At the PET-OMAD-S (machine-learned potential) level, a W atom occupying a Hf lattice site (WHf) in trigonal HfZrTiN₃ (#156) (1/4 substitution) shows a substitution energy of 3.75 eV. According to vdW-DF-C09, a Cd atom occupying an In lattice site (CdIn) in a sheet of InGaSe₂ (1/9 substitution) (remark: doubtful: it includes the strain energy of another functional's geometry) has a substitution energy of 1.19 eV. According to DFT-PBE, orthorhombic Mg₂Hg (#62) has a density of states within about 0.4 eV of the Fermi level of 0.344 states/eV per atom. At the DFT (LDA) level, Li4MgZnSiGeO8 (Pm) (remark: doubtful) shows a hole mass (harmonic mean over directions) of 2.761 m_e. According to PBE+D3(BJ), ZnSe (zinc selenide) has a highest zone-centre vibration of the computed cell of 217.5 cm⁻¹. According to AM05, the (100) surface of Fe4Ni (C2/m) (5.7 Å film) has a net moment of 2.33 μB per atom. According to DFT-PBE, a neutral H vacancy (2-fold site) in BaTiTe2H2 (Pmm2) (under +0.75% of biaxial strain in the (100) plane (on the ordered crystal's own axes), 24-atom cell) has a net spin moment of the cell of 0.998 μB and a largest spin moment on one atom of 0.445 μB. According to DFT-PBE, a neutral Te-on-Bi antisite defect (TeBi) in tetragonal CuBiOTe (#129) (calculated in a cell of 32 atoms) has a mean outward shift of the defect site's first shell of neighbours of -0.103 Å and a largest shift of a host atom of 0.106 Å. According to DFT-PBE, hexagonal TiWCo₄ (#187) has a lattice constant a of 4.711 Å, a lattice constant c of 7.614 Å, a density of 10.61 g/cm³, a mean distance to the nearest neighbour of 2.451 Å and a mean distance from W to its 16 nearest neighbours of 2.776 Å. At the DFT-PBE level, the (10-10) surface of Sn3PtTe8 (P-3m1) (3.7 Å film) shows a work function of 4.56 eV. According to SevenNet-0 (machine-learned potential), tetragonal Hf₂ZrCN₂ (#107) has a volume of 12.2 Å³ per atom. According to PET-OMAD-S (machine-learned potential), a (101)-oriented surface of tetragonal Bi₂O₂Se (bismuth oxyselenide) (#139) (7.4 Å thick) has a surface energy of 0.49 J/m². At the DFT-PBE level, Hf substituting for Ti in Ti2Nb3N5 (P-6m2) (25% Hf) shows a density of states within about 0.4 eV of the Fermi level of 0.421 states/eV per atom. According to DFT-PBEsol, a (100)-oriented surface of tetragonal ZrTiO₄ (zirconium titanate) (#119) (3.9 Å thick) has a mean distance to the nearest neighbour of 1.895 Å, a distance between the film's outermost nuclei of 3.204 Å and a shortest distance between two atoms of 1.780 Å. According to DFT-PBE, hexagonal Mn₃Co₃AsP₂ (#189) has a lattice constant a of 5.911 Å, a lattice constant c of 3.532 Å, a density of 7.435 g/cm³, a mean distance to the nearest neighbour of 2.306 Å and a mean distance from P to its 3 nearest neighbours of 2.199 Å. At the MACE-MPA-0 (machine-learned potential) level, tetragonal strontium magnesium tungstate shows a volume of 12.9 Å³ per atom. As measured, BaTiO3 (Pm-3m) has a band gap of 3.41 eV (thermal gap from high-temperature equilibrium conductivity (above 600 C), conductivity minimum vs PO2). According to hybrid DFT (HSE06), cubic barium titanate (#221) has a calculated band gap of 3.26 eV. At the DFT-PBEsol level, tetragonal CuZnAl₄ (#97) shows a lattice constant a of 6.109 Å, a lattice constant c of 4.863 Å, a density of 4.334 g/cm³, a mean distance to the nearest neighbour of 2.551 Å and a shortest distance between two atoms of 2.431 Å. According to r2SCAN+rVV10, a Bi atom occupying a Pb lattice site (BiPb) in tetragonal Pb₂HfTiO₆ (#107) (doped with 12.5% bismuth) (remark: doubtful: the moment doesn't fit the electron count, so bands are partly filled on this k-mesh) has a net spin moment of the cell of 0.719 μB and a largest spin moment on one atom of 0.216 μB. At the PBE+U level, a neutral missing Cr atom (VCr) in cubic MnCr₂O₄ (manganese chromite) (#216) (calculated in a cell of 28 atoms) shows a net spin moment of the cell of 18 μB and a largest spin moment on one atom of 4.493 μB. According to DFT-PBEsol, the (100) surface of Ge3C (P-4m2) (9.1 Å film) has a density of states within about 0.2 eV of the Fermi level of 0.224 states/eV per atom. At the PW91 level, an isolated sheet of hexagonal NbSSe (#186) (4-layer-thick film) shows a density of states within about 0.2 eV of the Fermi level of 0.905 states/eV per atom. According to DFT (r2SCAN), a (100)-oriented surface of orthorhombic GeSi₃ (#31) (H-terminated 11.6 Å slab) has a calculated band gap of 1.17 eV. In experiments on InGaS3 (P61), the band gap is 2.73 eV (imaging spectroscopic ellipsometry). At the HSE06@PBE level, monoclinic InGaS₃ (#8) shows a calculated band gap of 1.42 eV.